{"formula": "Li4AuCuSb2", "sg": "R3m", "case": "+2% biaxial strain in the (0001) plane", "xc": "PBEsol", "frequency of the lowest Γ-point optical mode (negative values denote imaginary frequencies) [cm⁻¹]": 37.16}
{"formula": "CsHClF", "sg": "Ima2", "case": "-1.5% biaxial strain in the (010) plane, other dimensions held", "xc": "PBEsol", "frequency of the lowest Γ-point optical mode (negative values denote imaginary frequencies) [cm⁻¹]": 36.36, "⟨ε∞⟩": 2.420, "polarization-averaged long-wavelength refractive index": 1.556}
{"formula": "MoAg intermetallic", "sg": "Pmma, #51", "xc": "EAM (force field)", "frequency of the lowest Γ-point optical mode (negative values denote imaginary frequencies) [cm⁻¹]": 61.46}
{"formula": "Hg3S2Te", "sg": "P3m1, #156", "xc": "PBE", "frequency of the lowest Γ-point optical mode (negative values denote imaginary frequencies) [cm⁻¹]": 17.58}
{"formula": "HfSSe", "sg": "P3m1, #156", "case": "+1.5% [1-100] uniaxial strain, lateral dimensions fixed", "xc": "rev-vdW-DF2", "frequency of the lowest Γ-point optical mode (negative values denote imaginary frequencies) [cm⁻¹]": 99.13}
{"formula": "InAlSb2 (indium aluminum antimonide)", "sg": "P-4m2, #115", "case": "-0.5% axial strain in the [100] direction", "xc": "PBE+D3(BJ)", "frequency of the lowest Γ-point optical mode (negative values denote imaginary frequencies) [cm⁻¹]": 47.42}
{"formula": "rutile MgF2", "sg": "P42/mnm", "case": "+1% biaxial strain in the (001) plane, other dimensions held", "xc": "PBEsol", "frequency of the lowest Γ-point optical mode (negative values denote imaginary frequencies) [cm⁻¹]": 92.13, "⟨ε∞⟩": 1.994, "polarization-averaged long-wavelength refractive index": 1.412, "ne − no": 0.011, "experiment": "unstrained MgF2 (P42/mnm): refractive index 1.378 (at 1000 nm, Kodak Irtran 1), size of the birefringence 0.012 (single crystal, at 589.3 nm); unstrained MgF2 (rutile, P42/mnm): electronic permittivity 1.9"}
{"formula": "rutile ZnF2", "sg": "P42/mnm", "case": "+2.25% shear strain between [001] and [100]", "xc": "r²SCAN", "frequency of the lowest Γ-point optical mode (negative values denote imaginary frequencies) [cm⁻¹]": 57.69, "⟨ε∞⟩": 2.417, "polarization-averaged long-wavelength refractive index": 1.555, "experiment": "unstrained ZnF2 (rutile, P42/mnm): refractive index 1.497 (single crystal)"}
{"formula": "MoSi2-type Hf2Cu", "sg": "I4/mmm", "case": "-1.2% uniaxial strain along [001]", "xc": "PET-MAD-S 1.6 (machine-learned potential)", "frequency of the lowest Γ-point optical mode (negative values denote imaginary frequencies) [cm⁻¹]": 125.4}
{"formula": "ZnCdGaAl3O8", "sg": "R3m", "xc": "r²SCAN", "frequency of the lowest Γ-point optical mode (negative values denote imaginary frequencies) [cm⁻¹]": 153.1}
{"formula": "WO3", "sg": "Pm-3m", "case": "-3% uniaxial strain along [110], other dimensions held", "xc": "MACE-MPA-0 (machine-learned potential)", "frequency of the lowest Γ-point optical mode (negative values denote imaginary frequencies) [cm⁻¹]": -128.1}
{"formula": "FeCoB (iron cobalt boride)", "sg": "Cm, #8", "xc": "MACE-MPA-0 (machine-learned potential)", "frequency of the lowest Γ-point optical mode (negative values denote imaginary frequencies) [cm⁻¹]": 147.3}
{"formula": "thorium oxyselenide", "sg": "P4/nmm, #129", "case": "in the unit cell of ThOTe", "xc": "PBEsol", "frequency of the lowest Γ-point optical mode (negative values denote imaginary frequencies) [cm⁻¹]": 72.35}
{"formula": "2H-SiC", "sg": "P63mc", "xc": "PBEsol", "frequency of the lowest Γ-point optical mode (negative values denote imaginary frequencies) [cm⁻¹]": 253.3, "⟨ε∞⟩": 7.157, "experiment": "electronic permittivity 6.84 (along c, long-wavelength limit of Cauchy fit to measured indices)"}
{"formula": "As2Ga7P5", "sg": "R3m, #160", "xc": "GFN1-xTB (tight binding)", "frequency of the lowest Γ-point optical mode (negative values denote imaginary frequencies) [cm⁻¹]": 34.53}
{"formula": "AsIn2P", "sg": "P-4m2, #115", "case": "sheared by +2.25% between the [001] and [100] axes", "xc": "PBEsol", "frequency of the lowest Γ-point optical mode (negative values denote imaginary frequencies) [cm⁻¹]": 57.39}
{"formula": "NiAl2", "sg": "P-3m1", "case": "+1% biaxial strain in the (0001) plane", "xc": "MEAM (force field)", "frequency of the lowest Γ-point optical mode (negative values denote imaginary frequencies) [cm⁻¹]": 210.4}
{"formula": "B2GaN4Sb", "sg": "Amm2, #38", "xc": "MACE-MPA-0 (machine-learned potential)", "remark": "doubtful: it relaxed to a cell whose proportions differ from the given one's by over 8%", "frequency of the lowest Γ-point optical mode (negative values denote imaginary frequencies) [cm⁻¹]": 69.41}
{"formula": "KNbO6SrZr", "sg": "F-43m, #216", "xc": "PBEsol", "frequency of the lowest Γ-point optical mode (negative values denote imaginary frequencies) [cm⁻¹]": -117.4}
{"formula": "B20 cobalt monosilicide", "sg": "P213, #198", "case": "(001)-plane biaxial strain: +1%, cell clamped out of plane", "xc": "PET-OMat-S (machine-learned potential)", "frequency of the lowest Γ-point optical mode (negative values denote imaginary frequencies) [cm⁻¹]": 167.9}
{"formula": "BGaNP", "sg": "P3m1, #156", "case": "10 GPa", "xc": "WC", "frequency of the lowest Γ-point optical mode (negative values denote imaginary frequencies) [cm⁻¹]": 149.1}
{"formula": "As4BGa2In", "sg": "Pm, #6", "xc": "GFN1-xTB (tight binding)", "frequency of the lowest Γ-point optical mode (negative values denote imaginary frequencies) [cm⁻¹]": -71.48}
{"formula": "As2Ga5P2Sb", "sg": "Imm2, #44", "xc": "GFN1-xTB (tight binding)", "frequency of the lowest Γ-point optical mode (negative values denote imaginary frequencies) [cm⁻¹]": 31.81}
{"formula": "Cd2AsI", "sg": "P3m1", "case": "+1.5% shear strain between [0001] and [1-100]", "xc": "PBE+D3(BJ)", "frequency of the lowest Γ-point optical mode (negative values denote imaginary frequencies) [cm⁻¹]": 26.85}
{"formula": "tantalum monocarbide", "sg": "P63/mmc, #194", "xc": "PBEsol", "frequency of the lowest Γ-point optical mode (negative values denote imaginary frequencies) [cm⁻¹]": 177.2}
{"formula": "moncheite (platinum ditelluride)", "case": "(10-10) in-plane biaxial strain of -1%", "xc": "PBEsol", "frequency of the lowest Γ-point optical mode (negative values denote imaginary frequencies) [cm⁻¹]": 106.3}
{"formula": "YGaN2 (yttrium gallium nitride)", "sg": "R-3m, #166", "xc": "PET-OMAD-S+D3(BJ) (machine-learned potential)", "frequency of the lowest Γ-point optical mode (negative values denote imaginary frequencies) [cm⁻¹]": 106.5}
{"formula": "WMoS4 (tungsten molybdenum sulfide)", "sg": "P-6m2, #187", "case": "(0001) in-plane biaxial strain of -1.5%", "xc": "PBE+D3(BJ)", "frequency of the lowest Γ-point optical mode (negative values denote imaginary frequencies) [cm⁻¹]": 34.61}
{"formula": "Al2BrClSe2", "sg": "Pmm2, #25", "case": "(001) in-plane biaxial strain of -2.4%", "xc": "PBE+D3(BJ)", "frequency of the lowest Γ-point optical mode (negative values denote imaginary frequencies) [cm⁻¹]": 53.31, "⟨ε∞⟩": 5.600, "polarization-averaged long-wavelength refractive index": 2.366}
{"formula": "α-PbF2", "sg": "Pnma", "case": "-0.5% biaxial strain in the (010) plane", "xc": "PBEsol", "frequency of the lowest Γ-point optical mode (negative values denote imaginary frequencies) [cm⁻¹]": 22.28, "⟨ε∞⟩": 3.720, "polarization-averaged long-wavelength refractive index": 1.929, "experiment": "unstrained PbF2 (9-coordinated Pb, Pnma): refractive index 1.847 (at 589 nm, mean over crystal directions if anisotropic); unstrained PbF2 (phase not stated): electronic permittivity 3.08"}
{"formula": "ZrSnH2 (zirconium tin hydride)", "sg": "Pmm2, #25", "xc": "PET-OMat-S (machine-learned potential)", "remark": "doubtful: it relaxed to a cell whose proportions differ from the given one's by over 8%", "frequency of the lowest Γ-point optical mode (negative values denote imaginary frequencies) [cm⁻¹]": -62.11}
{"formula": "Li2AgCl3 (lithium silver chloride)", "sg": "Immm, #71", "case": "(100) in-plane biaxial strain of +1.6%", "xc": "PBEsol", "frequency of the lowest Γ-point optical mode (negative values denote imaginary frequencies) [cm⁻¹]": 45.62, "⟨ε∞⟩": 3.711, "polarization-averaged long-wavelength refractive index": 1.926}